First-principles data

## matlockite-type BaFI (space group P4/nmm, No. 129)
DFT-LDA results
calculated band gap: 3.66 eV

## rhombohedral KLaS$_2$ (space group R$\bar{3}$m, No. 166), +4.5% (0001) biaxial strain
GW (G0W0 from PBE) results
calculated band gap: 4.37 eV
experiment: KLaS2 (R-3m): band gap = 3.82 eV (doped, band edge in photoluminescence excitation)

## fluorite CdF2 (space group Fm-3m), +1.6% biaxial strain in the (001) plane, other dimensions held
DFT-LDA results
calculated band gap: 2.81 eV
experiment: unstrained CdF2 (Fm-3m): band gap = 8.0 eV (approximate value)

## cassiterite (SnO$_2$), +3% (001) biaxial strain
r2SCAN+D3(BJ) results
calculated band gap: 1.44 eV
experiment: unstrained SnO2 (rutile, P42/mnm): band gap = 3.6 eV (direct, low temperature)

## rock-salt BaS, -1% (001) biaxial strain
GW (G0W0 from PBE) results
calculated band gap: 3.46 eV
experiment: unstrained BaS (rock salt, Fm-3m): band gap = 3.8 eV (indirect)

## diamond (C), at 12 gigapascals
PW91 results
calculated band gap: 4.38 eV
experiment: C (diamond, Fd-3m) at ambient pressure: band gap = 5.6 eV

## ScAlN2 (space group R-3m)
DFT (PBEsol) results
calculated band gap: 0.70 eV

## B4 MgS
SCAN results
calculated band gap: 4.18 eV

## SnSi3 (space group P3m1), -0.8% biaxial strain in the (0001) plane
RPBE results
calculated band gap: 0.00 eV

## delta-HAlO$_2$ (space group Pmn2$_1$, No. 31), +3% (001) biaxial strain
HSE06 hybrid DFT results
calculated band gap: 7.28 eV

## rock-salt SrO
GW (G0W0 from PBE) results
calculated band gap: 4.90 eV
experiment: band gap = 6.0 eV (NaCl type, approximate)

## layered LiRhO$_2$, -3% (0001) biaxial strain
HSE06@PBE results
remark: doubtful: the step to a band edge, which was taken from another method's bands, may not hold here
calculated band gap: 3.22 eV

## tetragonal TlGaSe$_2$ (space group I4/mcm, No. 140), at the lattice parameters of TlInSe$_2$
r2SCAN meta-GGA results
calculated band gap: 1.14 eV
experiment: unstrained TlGaSe2 (monoclinic, C2/c): band gap = 1.95 eV (indirect)

## GaAl2N3 (space group I-4m2)
HSE06@PBE results
calculated band gap: 4.56 eV
experiment: GaAl2N3 (alloy, P63mc): band gap = 4.87 eV (film, optical transmittance and reflectance)

## wurtzite AlN, at 4.5 gigapascals
GW (G0W0 from PBE) results
calculated band gap: 5.86 eV
experiment: AlN (wurtzite, P63mc) at ambient pressure: band gap = 6.1 eV (0 K)

## tetragonal Si$_2$GeC (space group P$\bar{4}$m2, No. 115)
DFT (PBEsol) results
calculated band gap: 0.00 eV